Simulation summary

Q: What does PET-OMat-S (machine-learned potential) give for ordered Si<sub>1.5</sub>Ge<sub>0.5</sub>C (space group Imm2, No. 44) ((001) plane strained biaxially by -3%)?
A: The atomic volume is 12.8 Å³ per atom.

Task: estimate the PET-OMat-S (machine-learned potential) result for Co6ZrSiGe5 (space group P6mm) (remark: without LO-TO splitting).
Answer: ω<sub>max</sub>(Γ) 404 cm⁻¹

Q: What does SevenNet-0 (machine-learned potential) give for SrPbTi<sub>2</sub>O<sub>6</sub> (strontium lead titanium oxide) (space group P4/mmm, No. 123)?
A: The atomic volume is 12.4 Å³ per atom.

Q: What does PBEsol give for Li2Si2O5 (space group I41/a)?
A: The ρ is 1.827 g cm⁻³, the avg. NN distance r<sub>NN</sub> is 1.677 Å, the cell parameter a is 12.03 Å, the c is 7.543 Å and the average distance from the Li site to its 3 nearest neighbors is 1.909 Å.
In experiments on Li2Si2O5 (phase not stated), the density is 2.454 g/cm³.

Q: What does PBE give for SrRuO<sub>3</sub> (monostrontium ruthenate) (space group Imma, No. 74) (pressure: 5 GPa) (remark: doubtful: the run may have ended in a false, metastable or unconverged electronic or spin state)?
A: The N(E<sub>F</sub>) is 1.058 states/eV per atom and the highest spin moment of any atom is 0.000 μB.
Measurements on SrRuO3 (Pnma) at ambient pressure find an ordered moment of 1.4 μB (for Ru, neutron powder diffraction).

Task: estimate the r²SCAN result for rutile tellurium(IV) oxide (remark: doubtful).
Answer: mean density of states in a window of roughly ±0.2 eV centred on E<sub>F</sub> 0.035 states/eV per atom

Task: estimate the PBE result for Sr<sub>2</sub>HfTiO<sub>6</sub> (strontium hafnium titanium oxide) (space group P4/mmm, No. 123) (pressure: 10 GPa).
Answer: relative volume variation -5.278 %

Q: What does PET-OMAD-S (machine-learned potential) give for the Li-Au-Sn-Pb compound Li<sub>4</sub>Au<sub>2</sub>SnPb (space group R3m, No. 160)?
A: The elastic modulus C<sub>44</sub> is 17.23 GPa.

Task: estimate the PBE result for LaY<sub>5</sub>O<sub>9</sub> (lanthanum yttrium oxide) (space group Cm, No. 8) ((001) plane strained biaxially by -0.8%).
Answer: theoretical E<sub>g</sub>^dir 4.001 eV

Task: estimate the r²SCAN result for Zr3SiO8 (space group P4/mmm) (on the lattice of Zr3TiO8).
Answer: harmonic mean of the directional hole effective masses 1.063 m_e

Q: What does rSCAN give for SeTe<sub>3</sub>VW (space group P3m1, No. 156) (constrained to the WMoSeTe<sub>3</sub> lattice)?
A: The highest spin moment of any atom is 1.188 μB.

Task: estimate the LDA result for θ-aluminum(III) oxide ((001) plane strained biaxially by +1.6%).
Answer: CBM effective mass 0.37 m_e

Q: What does SevenNet-l3i5 (machine-learned potential) give for Zr3TiO8 (space group Pmm2)?
A: The atomic volume is 11.5 Å³ per atom.

Task: estimate the PET-MAD-S 1.6 (machine-learned potential) result for C<sub>2</sub>Ge<sub>4</sub>PbSi<sub>5</sub> (space group Pm, No. 6).
Answer: formation enthalpy 0.33 eV/atom

Task: estimate the PBEsol result for HfMoO<sub>5</sub> (hafnium molybdenum oxide) (space group Cm, No. 8) (Cm site ordering, fraction of unlike pairs = 71%).
Answer: formation enthalpy -2.55 eV/atom

Q: What does r²SCAN give for Ti6GaSn (space group P-6m2)?
A: The theoretical VBM–CBM gap is 0.00 eV.